r2SCAN run on PdSe2 in Pa-3, at 2 GPa finished: atomic volume = 19.8 A^3/atom; vs lab value: PdSe2 (Pbca) at ambient pressure: volume 21.20 Å³/atom (diffraction)
PET-MAD-S 1.6 (machine-learned potential) run on PbSi8C in R3m finished: atomic volume = 19.7 A^3/atom
SevenNet-0 (machine-learned potential) run on PdSrSb in #194 finished: atomic volume = 27.7 A^3/atom
vdW-DF-C09 run on ZnPb3Se4 in #215 finished: atomic volume = 35.2 A^3/atom
r2SCAN run on Ag2SmGe2 in #139 finished: atomic volume = 20.6 A^3/atom
PBEsol run on CdCoFe14 in #65 finished: atomic volume = 11.4 A^3/atom
PET-MAD-S 1.6+D3(BJ) (machine-learned potential) run on Na2TeF6 in #163 finished: atomic volume = 14.6 A^3/atom
r2SCAN run on Ga2CoO6 in #58, spin-paired calculation finished: atomic volume = 9.9 A^3/atom
SevenNet-l3i5+D3(BJ) (machine-learned potential) run on C4Cl4S3 in P-1, at 1.5 GPa finished: atomic volume = 17.7 A^3/atom; vs lab value: C4Cl4S3 (P-1) at ambient pressure: volume 21.18 Å³/atom (180 K, diffraction)
HSE06 run on Ti3HfCN2 in #1, -0.8% uniaxial strain parallel to [100] finished: atomic volume = 11.5 A^3/atom
HSE06 run on AlRh2Pt3 in #65 finished: atomic volume = 14.3 A^3/atom
rMS-RPBEl run on Pt4S in P-421c, at 5 GPa finished: atomic volume = 14.6 A^3/atom
TM run on PbMgSn2Te4 in Cmmm finished: atomic volume = 30.3 A^3/atom
SevenNet-0 (machine-learned potential) run on Na2Zn3Cd5P2As4 in Fmm2 finished: atomic volume = 23.4 A^3/atom
optPBE-vdW run on NiCoCaGe2 in #119 finished: atomic volume = 16.8 A^3/atom
rev-vdW-DF2 run on ReCl6 in #162, -2% biaxial strain parallel to (0001) finished: atomic volume = 22.8 A^3/atom
MACE-MPA-0+D3(BJ) (machine-learned potential) run on Cu2SrO2 in #141, +2.25% uniaxial strain parallel to [110] finished: atomic volume = 14.6 A^3/atom
r2SCAN run on Zn3Hg2Te5 in #119, -1.5% biaxial strain parallel to (001) finished: atomic volume = 30.8 A^3/atom
PBEsol run on GaCoRbF6 in #149 finished: atomic volume = 16.2 A^3/atom
HSE06 run on K6AsBi in P-6m2, -1% biaxial strain in the (10-10) plane finished: atomic volume = 41.1 A^3/atom
SevenNet-0 (machine-learned potential) run on InRhCo2C in P4/mmm finished: atomic volume = 12.2 A^3/atom
SevenNet-0 (machine-learned potential) run on Ta2TiHfSi8 in #3 finished: atomic volume = 15.0 A^3/atom
PBEsol run on KHSe in Cc finished: atomic volume = 34.1 A^3/atom
HSE06 run on RbCuWO4 in I-4, +1.5% biaxial strain in the (001) plane finished: atomic volume = 20.0 A^3/atom
rVV10 run on Ga5B3N7As in #156 finished: atomic volume = 11.1 A^3/atom
PET-OMat-S (machine-learned potential) run on Ru2CuAl4 in I4/mmm finished: atomic volume = 14.5 A^3/atom
PBEsol run on monoclinic Cu2SiS3 finished: atomic volume = 17.1 A^3/atom
r2SCAN run on Al7PAs6 in #160, +2% biaxial strain parallel to (0001) finished: atomic volume = 23.2 A^3/atom
r2SCAN+D3(BJ) run on NaLiTa2O6 in R3, R3 order with 100% unlike pairs finished: atomic volume = 11.2 A^3/atom
r2SCAN run on La3Ag4SbO4S4 in #107 finished: atomic volume = 18.3 A^3/atom
PET-OMat-S (machine-learned potential) run on InNiY in #189 finished: atomic volume = 20.3 A^3/atom
PBEsol run on AlB3P4 in #160 finished: atomic volume = 13.4 A^3/atom